orthorhombic SiSn (space group Fmmm, no. 69), -2.4% biaxial strain in the (010) plane; WC; calculated bandgap energy: 0.0 eV
monoclinic Na6ZnSn2 (space group C2/m, no. 12), +3.6% biaxial strain in the (010) plane, other dimensions held; optB88-vdW; calculated bandgap energy: 0.0 eV
MoSe2, sheet; LDA; calculated bandgap energy: 1.6 eV
cubic ZrOSe (space group F-43m, no. 216), on the lattice of ZrOS; PBE; calculated bandgap energy: 0.9 eV
orthorhombic Si3GeSn2 (space group Imm2, no. 44); HSE06; calculated bandgap energy: 0.9 eV
trigonal CdZn3O4 (space group P3m1, no. 156); HSE06; calculated bandgap energy: 1.6 eV; vs experimental value: CdZn3O4 (alloy, P63mc): band gap = 2.46 eV (film, near-band-edge luminescence)
tetragonal ZnSn3O4 (space group P4mm, no. 99), at 3 GPa; PBE+D3(BJ); calculated bandgap energy: 0.0 eV
tetragonal BaPdF4 (space group I4/mcm, no. 140); PBE; calculated bandgap energy: 1.3 eV
RbKSe3 (space group Cmc21); rSCAN; calculated bandgap energy: 1.0 eV
orthorhombic HfSnO4 (space group Cmmm, no. 65), -1.2% uniaxial strain along [001]; HSE06@PBE; calculated bandgap energy: 4.2 eV
tetragonal MgAu6Zn (space group P4/mmm, no. 123); LDA (VWN); calculated bandgap energy: 0.0 eV
orthorhombic NiSi (space group Pnma, no. 62), +0.5% uniaxial strain along [010]; LDA (VWN); calculated bandgap energy: 0.0 eV; vs experimental value: unstrained NiSi (Pnma): band gap = 0 eV (metallic, no gap)